## BaBiSbO6 (P312)
PBEsol+D3(BJ) results
calculated minimum vertical band gap: 1.697 eV

## S$_2$As$_2$O$_9$ (P2$_1$/c), under 0.5 GPa pressure
HSE06+D3(BJ) results
calculated minimum vertical band gap: 6.104 eV
direction-averaged hole mass m$_h$ (harmonic mean): 2.128 m₀

## InB3N4 (Amm2), +1.5% biaxial strain in the (010) plane
B1WC results
calculated minimum vertical band gap: 2.195 eV

## Cs2MgSi (Cmcm)
SOGGA results
calculated minimum vertical band gap: 0.320 eV

## BiSe2 (P-1), at 4 GPa
HSE06+D3(BJ) results
calculated minimum vertical band gap: 0.751 eV

## RbPtO$_6$I (P312)
GGA-PBEsol results
calculated minimum vertical band gap: 2.057 eV

## cadmium telluride CdTe (P4$_2$/mnm), [001]–[110] shear strain: +1.12%
HSE results
calculated minimum vertical band gap: 1.625 eV
direction-averaged hole mass m$_h$ (harmonic mean): 0.315 m₀
energy difference ΔE with respect to the unstrained lattice: 0.161 meV atom⁻¹
shear component of the stress tensor: 0.123 GPa
experiment: unstrained CdTe (F-43m): band gap 1.56 eV (bulk), hole mass 0.72 mₑ (of the heavy hole)

## LiIBr2 (R-3m)
r²SCAN results
calculated minimum vertical band gap: 1.062 eV

## Cu$_2$CdSiSe$_2$Te$_2$ (Fmm2), (100)-plane biaxial strain: -0.75%
HSE results
calculated minimum vertical band gap: 1.215 eV
energy difference ΔE with respect to the unstrained lattice: 1.000 meV atom⁻¹
average in-plane normal stress (+ tensile, − compressive): -0.807 GPa

## H-type La$_2$Si$_2$O$_7$ (P$\bar{1}$)
TM results
calculated minimum vertical band gap: 4.994 eV

## calcium zinc sulfide Ca$_2$ZnS$_3$ (P$\bar{3}$m1)
DD-PBE0 results
calculated minimum vertical band gap: 3.986 eV

## Hf$_2$Ti$_2$SSe$_7$ (P3m1)
HSE results
remark: doubtful
calculated minimum vertical band gap: 0.819 eV

## CS$_2$ (Cmce)
rVV10 results
calculated minimum vertical band gap: 2.666 eV

## orthorhombic Ba$_2$In$_2$O$_5$, (001)-plane biaxial strain: -0.5%
GGA-PBEsol results
calculated minimum vertical band gap: 0.962 eV
experiment: Ba2In2O5 (Ima2): optical gap 2.94 eV (at an unstated temperature, by diffuse reflectance spectroscopy, on a polycrystal)

## CsCN5O2 (Cc)
GW (G0W0@PBE) results
calculated minimum vertical band gap: 6.447 eV

## tin titanium oxide SnTiO$_3$ (Amm2), in the unit cell of GeTiO$_3$
GGA-PBEsol results
calculated minimum vertical band gap: 1.810 eV

## MgSiO3 (P21/c), +1% biaxial strain in the (100) plane
r²SCAN results
calculated minimum vertical band gap: 5.615 eV
experiment: unstrained MgSiO3 (enstatite, Pbca): band gap 8.8 eV (300 K, normal-incidence specular reflectance)

## coesite (SiO$_2$), (100)-plane biaxial strain: -2%
evGW0@r2SCAN results
calculated minimum vertical band gap: 9.693 eV
median of the optical transition energies: 17.44 eV
experiment: unstrained SiO2 (P42/mnm): optical gap 8.75 eV (single crystal, 290 K, optical absorption threshold)

## ScB$_3$N$_4$ (P$\bar{4}$3m)
HSE results
calculated minimum vertical band gap: 4.832 eV
Voigt–Reuss–Hill shear modulus: 82.23 GPa
E$_{VRH}$: 224.8 GPa
single-crystal elastic constant C11: 427.4 GPa
single-crystal elastic constant C12: 208.9 GPa
single-crystal elastic constant C44: 67.91 GPa

## SrSbS$_4$ (P$\bar{1}$), (001)-plane biaxial strain: +1.5%
r2SCANh results
calculated minimum vertical band gap: 1.871 eV

## C$_{14}$H$_{12}$O$_8$S$_4$ (P$\bar{1}$), under 3 GPa pressure
HSE06+D3(BJ) results
calculated minimum vertical band gap: 1.538 eV

## magnesium cadmium zinc sulfide MgCd$_3$Zn$_2$S$_6$ (P3m1), (11$\bar{2}$0) biaxial strain, ε$_∥$ = -3%, ε$_⊥$ = 0
DFT-LDA results
calculated minimum vertical band gap: 1.523 eV

## GaAl4BP6 (Cm), +3% uniaxial strain along [010]
GW (G0W0@PBEsol) results
calculated minimum vertical band gap: 1.733 eV

## Sb$_2$Te$_3$ (P$\bar{3}$m1), +3% axial strain in the [1$\bar{1}$00] direction
HSE06+D3 results
calculated minimum vertical band gap: 0.481 eV
energy difference ΔE with respect to the unstrained lattice: 5.148 meV atom⁻¹
uniaxial stress (tension positive): 1.676 GPa